DFT results

## Be4Se3O [P-43m]
rSCAN results
atomic volume: 14 Å³ per atom

## Pb2MgSnTe4 [R3m], +2% biaxial strain in the (11-20) plane
r²SCAN results
atomic volume: 33 Å³ per atom

## Sr2AgZn [Amm2]
HSE06 results
atomic volume: 33 Å³ per atom

## PdTeI2 [P2_1/m]
rVV10 results
atomic volume: 32 Å³ per atom

## wurtzite MgO
PBEsol results
atomic volume: 12 Å³ per atom
experimental value: MgO (Fm-3m): volume 9.35 Å³/atom (300 K, diffraction)

## CuBiIn4 [P4/mmm]
r²SCAN results
atomic volume: 26 Å³ per atom

## Ca2NiPtGa [Imm2], at 1.5 GPa
MACE-MPA-0 (machine-learned potential) results
atomic volume: 20 Å³ per atom

## K2BaTa2O7 [I4/mmm], at 4 GPa
MACE-MPA-0 (machine-learned potential) results
atomic volume: 15 Å³ per atom

## ordered ZnS0.75Te0.25 [I-42m]
vdW-DF3-opt1 results
atomic volume: 21 Å³ per atom

## ordered MgSiP1.5Sb0.5 [C2]
r²SCAN results
atomic volume: 23 Å³ per atom

## LiHgBiF6 [P3], +0.5% uniaxial strain along [0001]
PBEsol results
atomic volume: 12 Å³ per atom

## CuGeTe [Pmn2_1]
PBEsol results
atomic volume: 20 Å³ per atom

## RbLaSe2 [R-3m]
PBEsol results
atomic volume: 33 Å³ per atom
experimental value: volume 33.60 Å³/atom (153 K, diffraction)

## Ga9NAs8 [P31m], +2.4% biaxial strain in the (10-10) plane
GFN1-xTB (tight binding) results
atomic volume: 23 Å³ per atom

## RuCuZn [P4/nmm]
PET-MAD-S 1.6 (machine-learned potential) results
atomic volume: 13 Å³ per atom

## Ti5Nb3 [P4/mmm]
PET-OMAD-S (machine-learned potential) results
atomic volume: 17 Å³ per atom

## HfPd2Cu [I4/mmm]
rVV10 results
atomic volume: 16 Å³ per atom

## MgPtPdAu [Pmmm]
rMS-RPBEl results
atomic volume: 16 Å³ per atom

## ZnHg3S4 [R3m]
LDA results
atomic volume: 23 Å³ per atom

## wurtzite MgTe
PET-OMAD-S+D3(BJ) (machine-learned potential) results
atomic volume: 32 Å³ per atom
experimental value: volume 33.00 Å³/atom (diffraction)

## ordered InTe0.5Se0.5 [P-6m2]
optPBE-vdW results
atomic volume: 35 Å³ per atom

## TiCoBi [F-43m]
vdW-DF3-opt2 results
atomic volume: 18 Å³ per atom

## ZnPt2In [Pmm2]
BLYP results
atomic volume: 18 Å³ per atom

## Sr3InO [Pm-3m]
r²SCAN results
atomic volume: 28 Å³ per atom

## NbW2C2 [R-3m]
HSE06 results
atomic volume: 12 Å³ per atom

## Ru2RhNiAl4 [Pmm2]
HSE06 results
atomic volume: 13 Å³ per atom

## zinc-blende InN, at 2.5 GPa
PBEsol results
atomic volume: 15 Å³ per atom
experimental value: InN (P63mc) at ambient pressure: volume 15.39 Å³/atom (diffraction)

## Sr2FeCuO6 [R-3]
PBEsol results
atomic volume: 11 Å³ per atom

## HfNb2 [Cmmm]
PET-MAD-S 1.6 (machine-learned potential) results
atomic volume: 19 Å³ per atom

## Al2Se5 [C2/m], -1% uniaxial strain along [010]
optB88-vdW results
atomic volume: 25 Å³ per atom

## Mg2Sc2Cu [I4/mmm], -1% uniaxial strain along [100]
HSE03 results
atomic volume: 21 Å³ per atom

## double perovskite Sr2AlNbO6
HSE06 results
atomic volume: 12 Å³ per atom